Calculated properties

Compound & Space group & Case & Method & Result & observed \\
\hline
trilithium niobate (Li$_3$NbO$_4$) & I4/mmm & at 4.5 GPa & HSE06 & calculated band gap E$_g$ 2.57 eV & - \\
HfTaNbC$_3$ & I4mm & - & SevenNet-l3i5 (machine-learned potential) & cell volume per atom 11.8 Å^3/atom & - \\
Ba$_3$SrCa$_4$Sb$_4$ & Amm2 & - & PET-OMat-S (machine-learned potential) & G$_H$ 19.60 GPa; Young's modulus E in the Hill approximation 48.02 GPa; maximum zone-centre vibrational frequency of the computational cell 210.7 1/cm; SrCaSb–BaCaSb mixing energy (I4/mmm endmembers as reference) 4.647 meV/atom; Hill-averaged Poisson ratio 0.225; speed of sound (longitudinal, polycrystalline) 3.614 km s⁻¹ & - \\
rocksalt calcium monoselenide & - & +0.5% uniaxial strain along [111] & DD-RSH-CAM & calculated E$_g$^dir 4.553 eV & unstrained CaSe (Fm-3m): smallest direct gap = 4.9 eV \\
GST-124 (GeSb$_2$Te$_4$) & R3m & +3% uniaxial strain along [11-20] & HSE06 & calculated band gap E$_g$ 0.35 eV & - \\
InAl$_2$GaBAs$_5$ & Cm & +1% biaxial strain in the (001) plane & HSE06 & lowest q = 0 optical phonon frequency ν$_{opt}$ (minus sign if imaginary) 57.90 1/cm & - \\
ZrIrCoAl & F-43m & -1.2% biaxial strain in the (001) plane & MACE-MPA-0 (machine-learned potential) & lowest q = 0 optical phonon frequency ν$_{opt}$ (minus sign if imaginary) 149.1 1/cm & - \\
PbO2 & C2/m & at 3 GPa & N12 & density of electronic states g(E) within roughly 0.2 eV on either side of the Fermi level 0.126 states/eV per atom & - \\